When intermetallic Cu3Rh (space group R-3m) is calculated with DFT (PBE), the density is 9.614 g/cm³, the mean distance to the nearest neighbour is 2.574 Å, the lattice constant a is 2.630 Å, the lattice constant c is 25.39 Å and the mean distance from the Cu site to its 12 nearest neighbours is 2.609 Å.
When intermetallic Cu3Ga (space group Pmmm) is calculated with DFT (PBEsol), the density is 8.811 g/cm³, the mean distance to the nearest neighbour is 2.549 Å, the lattice constant a is 2.638 Å, the lattice constant b is 3.589 Å, the lattice constant c is 5.182 Å and the mean distance from the Ga site to its 12 nearest neighbours is 2.601 Å.
We ran DFT (PBEsol) on the barium zirconium sulfide BaZrS3 (space group P3m1) and found that its density is 4.356 g/cm³, its mean distance to the nearest neighbour is 2.659 Å, its lattice constant a is 4.471 Å, its lattice constant c is 7.151 Å and its mean distance from the Zr site to its 7 nearest neighbours is 2.699 Å.
We ran DFT (PBEsol) on As2BeCe2Te (space group P-6m2) and found that its density is 5.100 g/cm³, its mean distance to the nearest neighbour is 2.534 Å, its lattice constant a is 4.476 Å, its lattice constant c is 10.63 Å and its mean distance from the Ce site to its 3 nearest neighbours is 2.870 Å.
We ran DFT (PBEsol) on intermetallic LiMgPtSn (space group F-43m) and found that its density is 8.681 g/cm³, its mean distance to the nearest neighbour is 2.778 Å, its lattice constant a is 6.415 Å and its mean distance from the Pt site to its 8 nearest neighbours is 2.778 Å. Experiment gives LiMgPtSn (F-43m) a = 6.368 Å (powder X-ray diffraction).
We ran DFT (PBEsol) on the lead zirconium tin oxide Pb2ZrSnO6 (space group P4mm) (P = 7.5 GPa) and found that its density is 8.913 g/cm³, its mean distance to the nearest neighbour is 2.117 Å and its shortest distance from Pb to another atom is 2.578 Å.
We ran rev-vdW-DF2 on STe3Zr2 (space group P-3m1) and found that its density is 5.885 g/cm³, its mean distance to the nearest neighbour is 2.805 Å, its lattice constant a is 3.821 Å, its lattice constant c is 26.65 Å and its mean distance from the Zr site to its 6 nearest neighbours is 2.838 Å.
When the yttrium indium nitride YInN2 (space group C2/m) is calculated with DFT (PBEsol), the density is 7.125 g/cm³, the mean distance to the nearest neighbour is 2.346 Å, the lattice constant a is 17.45 Å, the lattice constant b is 3.379 Å, the lattice constant c is 5.800 Å and the β of the conventional cell is 108.6 °.
When BaSrZr2S6 (space group P-6m2) is calculated with DFT (PBE), the density is 3.929 g/cm³, the mean distance to the nearest neighbour is 2.733 Å, the lattice constant a is 6.847 Å, the lattice constant c is 6.242 Å and the mean distance from the Zr site to its 6 nearest neighbours is 2.561 Å.
When MgZnSSe (space group P3m1) is calculated with DFT (PBEsol), the density is 3.708 g/cm³, the mean distance to the nearest neighbour is 2.419 Å, the lattice constant a is 3.973 Å, the lattice constant c is 6.576 Å and the mean distance from the Zn site to its 4 nearest neighbours is 2.405 Å.
We ran DFT (PBE) on the sodium magnesium antimonide NaMgSb (space group P4/nmm) and found that its density is 3.361 g/cm³, its mean distance to the nearest neighbour is 3.010 Å, its lattice constant a is 4.656 Å, its lattice constant c is 7.705 Å and its mean distance from the Na site to its 9 nearest neighbours is 3.486 Å. Experimentally, it has a = 4.653, c = 7.64 Å (diffraction).
We ran DFT (PBEsol) on Ba2HgAl2O6 (space group R-3m) and found that its density is 5.709 g/cm³, its mean distance to the nearest neighbour is 1.947 Å, its lattice constant a is 5.894 Å, its lattice constant c is 18.13 Å and its mean distance from the Al site to its 3 nearest neighbours is 1.704 Å.
We ran DFT (PBE) on the indium lithium oxide In3Li5O4 (space group C2/m) and found that its density is 4.373 g/cm³, its mean distance to the nearest neighbour is 2.015 Å, its lattice constant a is 8.480 Å, its lattice constant b is 6.670 Å, its lattice constant c is 6.099 Å and its β of the conventional cell is 102.7 °.
When B1-MoN (space group Fm-3m) is calculated with DFT (PBE), the density is 8.951 g/cm³, the mean distance to the nearest neighbour is 2.169 Å, the lattice constant a is 4.337 Å and the shortest distance from Mo to another atom is 2.169 Å. Experimentally, MoN (B1, Fm-3m) has a = 4.22 Å (average of high-Tc sputtered films). Experimentally, MoN (hexagonal) has a density of 9.18 g/cm³ (theoretical (full) density).
We ran DFT (PBE) on Pb2HfZrO6 (space group P4/mmm) and found that its density is 8.914 g/cm³, its mean distance to the nearest neighbour is 2.259 Å, its lattice constant a is 4.173 Å, its lattice constant c is 8.346 Å and its mean distance from the Zr site to its 6 nearest neighbours is 2.087 Å.
We ran DFT (PBE) on the zirconium titanium carbide Zr2TiC3 (space group P-3m1) and found that its density is 6.106 g/cm³, its mean distance to the nearest neighbour is 2.280 Å, its lattice constant a is 3.250 Å, its lattice constant c is 7.919 Å and its mean distance from the Zr site to its 6 nearest neighbours is 2.324 Å.
When the titanium oxide TiO2 (space group P42/nmc) is calculated with DFT (PBE), the density is 4.334 g/cm³, the mean distance to the nearest neighbour is 1.895 Å, the lattice constant a is 3.394 Å, the lattice constant c is 5.314 Å and the mean distance from the Ti site to its 4 nearest neighbours is 1.895 Å. As measured, TiO2 (rutile, P42/mnm) has a density of 4.25 g/cm³ (synthetic).
We ran DFT (PBE) on Al4As3P (space group Amm2) and found that its density is 3.304 g/cm³, its mean distance to the nearest neighbour is 2.436 Å, its lattice constant a is 4.014 Å, its lattice constant b is 8.027 Å, its lattice constant c is 11.35 Å and its mean distance from the Al site to its 4 nearest neighbours is 2.458 Å.
We ran DFT (PBE) on SnO2 (space group Pna21) and found that its density is 3.914 g/cm³, its mean distance to the nearest neighbour is 1.967 Å and its mean distance from the Sn site to its 4 nearest neighbours is 1.973 Å. When SnO2 (rutile, P42/mnm) is measured, the density is 6.85 g/cm³.
We ran r2SCAN meta-GGA on rock-salt ClLi (space group Fm-3m) and found that its density is 2.146 g/cm³. Experimentally, it has a density of 2.068 g/cm³ (rock-salt, 298 K).
When CuAu-ordered AsGa2P is calculated with DFT (PBEsol), the density is 4.773 g/cm³, the mean distance to the nearest neighbour is 2.388 Å, the lattice constant a is 3.923 Å, the lattice constant c is 5.546 Å and the mean distance from the Ga site to its 4 nearest neighbours is 2.402 Å.
We ran DFT (PBE) on the scandium aluminum boride ScAlB4 (space group Pmmm) and found that its density is 3.453 g/cm³, its mean distance to the nearest neighbour is 1.980 Å, its lattice constant a is 3.097 Å, its lattice constant b is 3.395 Å, its lattice constant c is 5.268 Å and its mean distance from the Sc site to its 12 nearest neighbours is 2.464 Å.
We ran rev-vdW-DF2 on the iron telluride FeTe2 (space group P-3m1) and found that its density is 7.548 g/cm³, its mean distance to the nearest neighbour is 2.570 Å, its lattice constant a is 3.710 Å, its lattice constant c is 5.741 Å and its shortest distance from Fe to another atom is 2.570 Å. Experimentally, FeTe2 (frohbergite, Pnnm) has a density of 8.094 g/cm³ (X-ray).
When MnCd3O4 (space group Pm-3m) is calculated with DFT (PBE) (remark: not the ground state), the density is 7.213 g/cm³, the mean distance to the nearest neighbour is 2.359 Å, the lattice constant a is 4.718 Å and the mean distance from the Mn site to its 6 nearest neighbours is 2.359 Å.
We ran DFT (PBE) on Cd4S2SeTe (space group P3m1) and found that its density is 5.084 g/cm³, its mean distance to the nearest neighbour is 2.622 Å, its lattice constant a is 4.357 Å, its lattice constant c is 14.31 Å and its mean distance from the Cd site to its 4 nearest neighbours is 2.677 Å.
When intermetallic In2Ga (space group Cmcm) is calculated with DFT (PBEsol), the density is 7.191 g/cm³, the mean distance to the nearest neighbour is 3.059 Å, the lattice constant a is 4.762 Å, the lattice constant b is 13.77 Å and the lattice constant c is 4.216 Å.
We ran DFT (PBE) on BaMgO6ReSr (space group F-43m) and found that its density is 6.692 g/cm³, its mean distance to the nearest neighbour is 2.143 Å, its lattice constant a is 8.080 Å and its mean distance from the Re site to its 6 nearest neighbours is 1.945 Å.
We ran DFT (PBEsol) on BiSb (space group P63/mmc) and found that its density is 8.719 g/cm³, its mean distance to the nearest neighbour is 3.163 Å, its lattice constant a is 4.338 Å, its lattice constant c is 7.729 Å and its shortest distance from Bi to another atom is 3.163 Å. Measurements on BiSb (R-3m) find a density of 8.392 g/cm³ (284.15 K, specific gravity of Bi-Sb alloy).
We ran DFT-LDA on Hg2SSe (space group R3m) and found that its density is 8.033 g/cm³, its mean distance to the nearest neighbour is 2.551 Å, its lattice constant a is 4.211 Å and its mean distance from the Hg site to its 4 nearest neighbours is 2.582 Å.
We ran DFT (PBE) on the zinc telluride ZnTe (space group P6222) and found that its density is 6.017 g/cm³, its mean distance to the nearest neighbour is 2.715 Å, its lattice constant a is 4.346 Å, its lattice constant c is 9.768 Å and its mean distance from the Zn site to its 2 nearest neighbours is 2.715 Å. As measured, ZnTe (cubic, F-43m) has a density of 5.72 g/cm³ (298 K).
We ran DFT (PBE) on CsCl-type BrCs and found that its density is 4.167 g/cm³, its mean distance to the nearest neighbour is 3.805 Å, its lattice constant a is 4.393 Å and its mean distance from the Cs site to its 8 nearest neighbours is 3.805 Å. As measured, it has a density of 4.44 g/cm³ (cubic) and a = 4.296 Å (CsCl type).
We ran DFT (PBEsol) on AuPZr2O6 (space group P4/mmm) and found that its density is 6.469 g/cm³, its mean distance to the nearest neighbour is 2.168 Å, its lattice constant a is 3.957 Å, its lattice constant c is 8.303 Å and its mean distance from the P site to its 12 nearest neighbours is 2.608 Å.